## KIn(TeO3)2 (space group Pnma)
HSE06+D3 results
computed band gap: 4.0 eV

## reedmergnerite (NaSi3BO8)
optB88-vdW results
computed band gap: 5.3 eV

## Zn3As2 (space group P4_2/nmc, no. 137), r2SCAN-optimized structure
LAK results
computed band gap: 0.4 eV
experimental value: Zn3As2 (tetragonal): band gap = 0.93 eV (300 K)

## hexagonal ZnS
r2SCAN0 results
computed band gap: 4.5 eV
experimental value: band gap = 3.91 eV (2H, 2 K, gap at Gamma)

## Rb4Ge(P2Se6)2 (space group Pca2_1, no. 29), based on the r²SCAN-rVV10 crystal structure
PBE0 results
computed band gap: 2.9 eV
experimental value: Rb4Ge(P2Se6)2 (orthorhombic): band gap = 2.0 eV

## BaAg2SnS4 (space group I222, no. 23), r2SCAN-optimized structure
hybrid DFT (HSE06) results
computed band gap: 1.4 eV
experimental value: band gap = 1.88 eV (orthorhombic, single crystal)

## SmScO3 (space group Pnma, no. 62), r2SCAN-optimized structure
hybrid DFT (HSE06) results
remark: 4f levels left out
computed band gap: 6.2 eV
experimental value: SmScO3 (Pnma): band gap = 5.55 eV (film, ellipsometry)

## BaSO4 (space group Pnma)
hybrid DFT (HSE06) results
computed band gap: 8.1 eV

## crednerite CuMnO2, at the r2SCAN+U geometry
B3LYP results
computed band gap: 2.4 eV

## Tl3AsSe3 (space group R3m, no. 160)
HSEsol results
computed band gap: 0.9 eV
experimental value: band gap = 1.3 eV

## cubic ScN
PBE+D3 results
computed band gap: 0.0 eV
experimental value: band gap = 0.9 eV

## ZnTa2O6 (space group P4_2/mnm, no. 136)
r2SCAN0 results
computed band gap: 5.6 eV
experimental value: ZnTa2O6 (Pbcn): band gap = 4.36 eV

## ZnTe, based on the r²SCAN-rVV10 crystal structure
r2SCAN+rVV10's gap plus its shift to 300 K, by r2SCAN's harmonic phonons, and in part a learned potential's expansion of a structure that it relaxed and DFT didn't results
computed band gap: 1.7 eV
experimental value: band gap = 2.26 eV

## alpha-Cr2O3, at the r2SCAN+U geometry
G0W0 from r2SCAN with spin-orbit coupling results
computed band gap: 3.4 eV
experimental value: band gap = 3.4 eV

## Tl2TeI6 (space group P2_1/c, no. 14), based on the r²SCAN-rVV10 crystal structure
hybrid DFT (HSE06) results
computed band gap: 2.1 eV
experimental value: optical gap = 1.47 eV (optical)

## pyrite-type NiSe2
B3LYP results
computed band gap: 1.9 eV

## 1T-VSe2
LAK results
computed band gap: 0.0 eV

## CaMgSi2O6 diopside
rVV10 results
computed band gap: 4.9 eV

## pyrite-type MnSe2, r2SCAN-optimized structure
PBEsol+DMFT at 600 K, paramagnetic results
computed band gap: 1.3 eV

## Ba2B6O9(OH)4 (space group P2_1, no. 4)
HSE06+D3 results
computed band gap: 7.4 eV

## CsGdZnTe3 (space group Cmcm, no. 63), based on the r²SCAN-rVV10 crystal structure
PBEsol-1/2 results
computed band gap: 1.7 eV
experimental value: band gap = 2.13 eV (single crystal, single-crystal optical absorption)

## GaMo4S8 (space group F-43m, no. 216)
revTPSS results
computed band gap: 0.0 eV

## ZnSeO3 (space group Pbca)
hybrid DFT (HSE06) results
computed band gap: 5.8 eV

## orthorhombic PdSe2 (space group Pbca, no. 61), r2SCAN-optimized structure
QSGW with the vertex results
computed band gap: 1.0 eV
experimental value: band gap = 0.5 eV (layered pentagonal, optical transmission and reflection)

## Li2MoO3(TeO3) (space group P21/c), on the r2SCAN structure
QSGW with the vertex results
computed band gap: 5.8 eV

## trigonal Cs3Bi2Br9
B3LYP results
computed band gap: 3.8 eV
experimental value: band gap = 2.5 eV

## zincblende MgS
hybrid DFT (HSE06) results
computed band gap: 4.5 eV

## altaite (PbTe)
PBE0 results
computed band gap: 1.7 eV
experimental value: band gap = 0.31 eV (rock salt, 300 K)

## rock-salt RbF (space group Fm-3m), on the r2SCAN structure
G0W0 from HSE06 results
computed band gap: 10.4 eV
experimental value: band gap = 10.3 eV (NaCl structure)

## beta-FeSO4
B3LYP results
computed band gap: 3.9 eV

## LaCuOS (space group P4/nmm, no. 129), r2SCAN-optimized structure
HSE06 with spin-orbit coupling results
computed band gap: 2.9 eV
experimental value: band gap = 3.14 eV (tetragonal layered LaCuOS-type, powder, optical absorption edge)

## rock-salt RbH (space group Fm-3m)
revTPSS results
computed band gap: 3.5 eV
experimental value: optical gap = 4.91 eV (at an unstated temperature, by optical transmission)